C12H8BrCuN2 (P-1): calculated and measured properties

### Volume
| source | value | notes |
|---|---|---|
| r2SCAN+rVV10 | 11.42 Å³/atom | calculated |
| expt. | 12.07 Å³/atom | 173 K, diffraction |